Simulation summary

In experiments on SiO2 (alpha, P3121), the formation enthalpy is -910.94 kJ/mol (298 K). fluorite-type SiO2 (space group Fm-3m) was studied in DFT (LDA), where its formation energy per atom equals -2.09 eV atom⁻¹. Within DFT (LDA), Y6ScGaN8 (space group C2/m) is found to have a crystallographic density D_x of 6.043 g cm⁻³, a mean nearest-neighbor separation of 2.320 angstrom, a lattice parameter a of 21.70 angstrom, a length of lattice vector b of 3.324 angstrom, a c lattice constant of 5.823 angstrom and a β (conventional cell) of 95.94 degrees. In the lab, unstrained SnO (P4/nmm) shows a volume of 17.46 Å³/atom (diffraction). Within rev-vdW-DF2, alpha-SnO (+3% equibiaxial strain in (001)) is found to have a V/N of 18.5 A^3/atom. Within DFT-PBE, FeMnCuNi (space group Pmmm) (lattice fixed to that of FeMnPdNi) is found to have a mean nearest-neighbor separation of 2.628 angstrom and a mean distance d_avg of the 12 nearest atoms from the Cu site of 2.650 angstrom. YGaN2 (space group P4/mmm) was studied in DFT-PBEsol, where its Voigt–Reuss–Hill shear modulus equals 107.4 GPa, its E_Hill equals 266.1 GPa, its elastic stiffness coefficient c11 equals 330.2 GPa, its elastic stiffness coefficient c12 equals 72.40 GPa, its elastic stiffness coefficient c13 equals 105.1 GPa and its elastic stiffness coefficient c33 equals 303.5 GPa. R-phase BiFeO3 (-1% [11-20] uniaxial strain) was studied in MACE-MPA-0 (machine-learned potential) (remark: not the ground state), where its E_strained − E_unstrained equals 0.525 meV/atom and its uniaxial stress (+ tensile, − compressive) equals -1.274 GPa. In2PAs (space group P-4m2) (+3% [001] uniaxial strain) was studied in DFT (LDA) (remark: without LO-TO splitting), where its maximum zone-center phonon frequency (no LO-TO splitting) equals 300 1/cm. Within DFT-PBE, SnSi3 (space group P-4m2) (+2.25% [110] uniaxial strain) is found to have a wavenumber of the lowest-lying optical phonon at the Brillouin zone centre (negative if imaginary) of 98.13 1/cm. Within DFT-PBEsol, beta-Fe2PO5 (-0.8% [001] uniaxial strain) is found to have a computed bandgap energy of 0.00 eV. S (space group P3121) was studied in GW (G0W0@PBE), where its computed E_g^dir equals 4.419 eV. Within r2SCANh, Y2Al3B3N8 (space group Pm) is found to have a computed E_g^dir of 2.512 eV. Zn2SeTe (space group P3m1) was studied in DFT-r2SCAN, where its V/N equals 25.5 A^3/atom. Within DFT-PBEsol, CoCuSn (space group P63/mmc) is found to have a V/N of 13.8 A^3/atom. TaNbC2 (space group R-3m) was studied in DFT-r2SCAN, where its mean density of states in a window of roughly ±0.2 eV centred on E_F equals 0.321 states/eV per atom and its mean magnitude of the group velocity on the Fermi surface equals 8.018 10⁵ m/s. When In0.5Ga1.5O3 (alloy, monoclinic beta-Ga2O3 type (dominant), C2/m) is measured, the band gap is 4.55 eV (film). Within DFT-PBE, InGa3O6 (space group Cm) (+3% equibiaxial strain in (001)) is found to have a computed E_g^dir of 1.226 eV. KLaAu4O8 (space group I-4) was studied in MACE-MPA-0+D3(BJ) (machine-learned potential), where its V/N equals 14.3 A^3/atom.